Computed values

Crystal & Symmetry & System & Method & Remark & Result & observed \\
\hline
MoNbW & P3m1, no. 156 & under biaxial strain of -1% in the (0001) plane & PBEsol & doubtful: the average over energy may be far from the value at the Fermi level itself, and can even change the other way & near-Fermi-level density of states (DOS, window half-width ≈ 0.2 eV) 0.486 states/eV per atom & - \\
Au3Pd2Cu2Al2 & P3m1 & +1.5% uniaxial strain along [0001] & PBEsol & - & near-Fermi-level density of states (DOS, window half-width ≈ 0.2 eV) 0.343 states/eV per atom; elastic strain energy 1.484 meV per atom; σ (uniaxial, tension positive) 2.046 GPa & - \\
C$_4$NbTaW$_2$ & P2/m, no. 10 & under biaxial strain of +1% in the (100) plane & PBE & - & near-Fermi-level density of states (DOS, window half-width ≈ 0.2 eV) 0.425 states/eV per atom; elastic strain energy 3.714 meV per atom; mean in-plane stress (negative in compression) 5.555 GPa & - \\
bcc iron & - & under biaxial strain of +1% in the (001) plane & PBE & - & near-Fermi-level density of states (DOS, window half-width ≈ 0.2 eV) 0.972 states/eV per atom; Fermi velocity averaged over the Fermi surface 3.810 10⁵ m/s; DOS spin polarization near E$_F$ 42.11 %; maximum local spin moment 2.295 Bohr magnetons; elastic strain energy 2.051 meV per atom; mean in-plane stress (negative in compression) 2.552 GPa & unstrained Fe (Im-3m): ordered moment = 2.2 μB (for Fe, by neutron scattering) \\
α-MgPd$_3$ & I4/mmm, no. 139 & - & PBEsol & - & near-Fermi-level density of states (DOS, window half-width ≈ 0.2 eV) 0.883 states/eV per atom & - \\
Pb3SiGe4 & P3m1 & +1.5% uniaxial strain along [1-100] & PBEsol & - & near-Fermi-level density of states (DOS, window half-width ≈ 0.2 eV) 0.155 states/eV per atom; elastic strain energy 1.266 meV per atom; σ (uniaxial, tension positive) 0.948 GPa & - \\
CNNbZr & R3m, no. 160 & lattice fixed to that of TiNbCN & PBEsol & - & near-Fermi-level density of states (DOS, window half-width ≈ 0.2 eV) 0.288 states/eV per atom; Fermi velocity averaged over the Fermi surface 7.561 10⁵ m/s & - \\
CoFe$_4$Pd$_5$ & P4/mmm, no. 123 & - & AM05 & - & near-Fermi-level density of states (DOS, window half-width ≈ 0.2 eV) 0.801 states/eV per atom; DOS spin polarization near E$_F$ -63.42 %; maximum local spin moment 2.871 Bohr magnetons & - \\
Se$_4$TaV & P$\bar{6}$m2, no. 187 & under biaxial strain of -0.8% in the (0001) plane & r2SCAN & - & near-Fermi-level density of states (DOS, window half-width ≈ 0.2 eV) 0.456 states/eV per atom; DOS spin polarization near E$_F$ 6.62 %; maximum local spin moment 1.116 Bohr magnetons & - \\
LuNi5 & P6/mmm & - & PBE & - & near-Fermi-level density of states (DOS, window half-width ≈ 0.2 eV) 1.023 states/eV per atom; DOS spin polarization near E$_F$ -33.20 %; maximum local spin moment 0.372 Bohr magnetons & - \\
CoGe$_4$NiRu$_2$ & R$\bar{3}$m, no. 166 & - & WC & - & near-Fermi-level density of states (DOS, window half-width ≈ 0.2 eV) 0.788 states/eV per atom & - \\
AgAlTe$_2$ & P$\bar{4}$2$_1$m, no. 113 & - & r2SCAN & - & near-Fermi-level density of states (DOS, window half-width ≈ 0.2 eV) 0.064 states/eV per atom & - \\
TaSnS4 & Cmmm & at 3 GPa & PBE & - & near-Fermi-level density of states (DOS, window half-width ≈ 0.2 eV) 0.278 states/eV per atom & - \\
MoO$_6$V$_3$ & R3, no. 146 & lattice fixed to that of Nb$_3$MoO$_6$ & r2SCAN & doubtful & near-Fermi-level density of states (DOS, window half-width ≈ 0.2 eV) 0.446 states/eV per atom; DOS spin polarization near E$_F$ 85.13 %; maximum local spin moment 2.001 Bohr magnetons & - \\
N$_5$Nb$_2$TaV$_2$ & R3m, no. 160 & at a pressure of 8 GPa & r²SCAN+rVV10 & - & near-Fermi-level density of states (DOS, window half-width ≈ 0.2 eV) 0.601 states/eV per atom & - \\
ordered GaSb$_{0.75}$As$_{0.25}$ & P$\bar{4}$3m, no. 215 & - & PBEsol & doubtful & near-Fermi-level density of states (DOS, window half-width ≈ 0.2 eV) 0.026 states/eV per atom & - \\
AgCuNi$_4$Sn$_2$ & R$\bar{3}$m, no. 166 & (0001) biaxial strain, ε$_∥$ = +1.6%, ε$_⊥$ = 0 & LDA & - & near-Fermi-level density of states (DOS, window half-width ≈ 0.2 eV) 0.601 states/eV per atom & - \\
MnNi$_2$ & I4/mmm, no. 139 & - & PBEsol & not the ground state & near-Fermi-level density of states (DOS, window half-width ≈ 0.2 eV) 1.511 states/eV per atom; DOS spin polarization near E$_F$ 12.40 % & - \\
ZnTe & P63/mmc & on the lattice of MnTe & PBEsol & - & near-Fermi-level density of states (DOS, window half-width ≈ 0.2 eV) 0.283 states/eV per atom; Fermi velocity averaged over the Fermi surface 5.075 10⁵ m/s & - \\
ZnGeN2 & P-6m2 & - & PBEsol & - & near-Fermi-level density of states (DOS, window half-width ≈ 0.2 eV) 0.222 states/eV per atom; Fermi velocity averaged over the Fermi surface 3.184 10⁵ m/s & - \\
HfSe$_6$VZr & - & isolated sheet & PBE & - & near-Fermi-level density of states (DOS, window half-width ≈ 0.2 eV) 0.572 states/eV per atom; DOS spin polarization near E$_F$ 26.62 %; maximum local spin moment 2.314 Bohr magnetons & - \\
NiAs-type BiRh & - & - & PBE & - & near-Fermi-level density of states (DOS, window half-width ≈ 0.2 eV) 0.664 states/eV per atom; Fermi velocity averaged over the Fermi surface 6.325 10⁵ m/s; polarization-averaged intraband plasma energy 6.062 eV; unscreened plasma energy in the basal plane 6.362 eV; c-axis unscreened plasma energy 5.412 eV; ρ$_{0λ}$ averaged over transport directions 9.336 10⁻¹⁶ Ω m² & - \\
Ga$_3$N$_4$Sb & Amm2, no. 38 & - & PBE & - & near-Fermi-level density of states (DOS, window half-width ≈ 0.2 eV) 0.236 states/eV per atom & - \\
niobium phosphide & P$\bar{6}$m2, no. 187 & under biaxial strain of +1% in the (0001) plane & PBE & - & near-Fermi-level density of states (DOS, window half-width ≈ 0.2 eV) 0.281 states/eV per atom; Fermi velocity averaged over the Fermi surface 3.168 10⁵ m/s; elastic strain energy 2.772 meV per atom; mean in-plane stress (negative in compression) 2.535 GPa & - \\